With PBEsol, we obtain for NaAlSe2 in I4/mcm (remark: without LO-TO splitting) a top zone-centre optical mode of 399 1/cm.

Calculations on tetragonal AlGaTe$_5$ in I$\bar{4}$ with PBEsol+D3(BJ)-ATM yield a hole conductivity effective mass (directional harmonic mean) of 0.253 m_0, an arithmetic mean of the Voigt and Reuss shear moduli of 25.34 GPa, a Young's modulus (Voigt–Reuss–Hill average) of 60.31 GPa, a highest zone-center phonon frequency of the computed cell of 319.8 1/cm, a mixing energy relative to Ga$_2$Te$_5$ and Al$_2$Te$_5$ in the I4/m structure of 0.985 meV atom⁻¹ and a Poisson's ratio (Hill) of 0.190.

With PBEsol, we obtain for Ti3CuZn2 in P4mm a volumetric mass density of 6.398 g cm⁻³, a mean nearest-neighbor separation of 2.671 angstrom, an a-axis length of 2.800 angstrom, a unit-cell parameter c of 11.19 angstrom and a mean Cu-site bond distance (CN = 14) of 2.798 angstrom.

With PET-MAD-S 1.6 (machine-learned potential), we obtain for FrPtO2 in Cmcm a volume per atom of 25.8 Å³/atom.

With SevenNet-0 (machine-learned potential), we obtain for tetragonal NaMgBN$_2$ in I$\bar{4}$m2 a lowest zone-center optical phonon frequency (negative if imaginary) of 157.2 1/cm.

With SevenNet-l3i5 (machine-learned potential), we obtain for rhombohedral Ni$_2$Ag$_3$ in R$\bar{3}$m a volume per atom of 15.3 Å³/atom.

Calculations on orthorhombic TaNbMn in Imma with PBEsol yield a density of states within about 0.2 eV of the Fermi energy of 0.926 states/eV per atom, a spin polarization near E$_F$ of 15.90 % and a largest single-site spin moment (m$_{max}$) of 0.813 μB.

Calculations on hexagonal SnZnS$_2$ in P6$_3$mc with r²SCAN+rVV10 (remark: without LO-TO splitting) yield a top zone-centre optical mode of 346 1/cm.

Calculations on rhombohedral B$_5$P$_3$Sb$_2$ in R3m (+1% biaxial strain in the (0001) plane) with PBEsol yield a volume per atom of 14.2 Å³/atom.

With PBEsol, we obtain for trigonal SrBaPCl in P3m1 a lowest zone-center optical phonon frequency (negative if imaginary) of 74.53 1/cm, an average high-frequency dielectric constant of 5.134 and a static refractive index n(0) averaged over directions of 2.266.

With HSE06, we obtain for tetragonal Cs$_2$AsOF$_5$ in I4mm a computed band gap of 5.39 eV.

With AM05, we obtain for tetragonal PtNiAl$_2$ in P4/mmm a density of states within about 0.2 eV of the Fermi energy of 0.376 states/eV per atom and a mean Fermi speed of 7.160 10⁵ m/s.

Calculations on monoclinic CaSnF$_6$ in C2/m with r2SCAN yield a static relative permittivity of 4.4.

Calculations on rhombohedral ordered GeS$_{0.2}$Se$_{0.6}$Te$_{0.2}$ in R3m (+1% biaxial strain in the (0001) plane) with r2SCAN yield a lowest zone-center optical phonon frequency (negative if imaginary) of 34.84 1/cm.

With r2SCAN, we obtain for InNbO4 in Pnc2 (remark: without LO-TO splitting) a top zone-centre optical mode of 837 1/cm. Experiment gives InNbO4 (P2/c) a highest zone-centre phonon of 817 cm⁻¹ (powder, Raman spectroscopy).

Calculations on M-type LuTaO4 in C2/c (-1.6% biaxial strain in the (001) plane) with PBEsol yield a computed minimum direct band gap of 3.981 eV.